Computed values

| crystal | space group | case | method | result | measured |
|---|---|---|---|---|---|
| AuPd₂W | #166 | - | r2SCAN | V/N 15.7 Å³ per atom | - |
| InS₆Sc₃ | #146 | - | PET-OMat-S (machine-learned potential) | formation energy -1.53 eV per atom | - |
| InPbTi₄ | #38 | SL with (m, n) = (1, 1) | PET-OMat-S (machine-learned potential) | V/N 19.0 Å³ per atom | - |
| AgCoCu₄ | #38 | SL with (m, n) = (1, 1) | PBEsol+SOC | density of states within about 0.4 eV of the Fermi energy 0.726 states/eV per atom; maximum local spin moment 1.432 Bohr magnetons; largest magnitude of the atomic orbital moment μ_L 0.095 Bohr magnetons | - |
| MnRhCoGa | F-43m | - | PBEsol+DMFT | maximum dynamically screened moment of a d shell in the paramagnetic state 3.575 Bohr magnetons; largest equal-time local magnetic moment of any d shell 3.737 Bohr magnetons | - |
| AgAlBrGaS₃ | #6 | SL with (m, n) = (2, 2) | HSE06 | calculated E_g 2.74 eV | - |
| Ag₂GaRuSc₄ | #166 | - | SevenNet-0 (machine-learned potential) | C44 10.80 GPa; highest Γ-point phonon frequency of the simulation cell 198.6 1/cm; ν_H 0.404; polycrystalline P-wave velocity 4.053 km/s; shear sound speed (polycrystalline) 1.625 km/s; elastic Debye temperature θ_D 205.1 K | - |
| Pb₂PtYb | #123 | - | MACE-MPA-0 (machine-learned potential) | bulk modulus 55 GPa | - |
| Ir₂TaV | #123 | SL with (m, n) = (4, 4) | r2SCAN | density of states within about 0.4 eV of the Fermi energy 0.901 states/eV per atom | - |
| BaCu2O2 | I41/amd | - | MACE-MPA-0 (machine-learned potential) | V/N 16.9 Å³ per atom | volume = 16.48 Å³/atom (diffraction) |
| NaSe₂Yb | #194 | - | HSE06 | hole effective mass (harmonic mean over directions) 0.433 m₀ | - |
| Se₃TaTe | #40 | - | HSE12 | density of states within about 0.4 eV of the Fermi energy 0.223 states/eV per atom | - |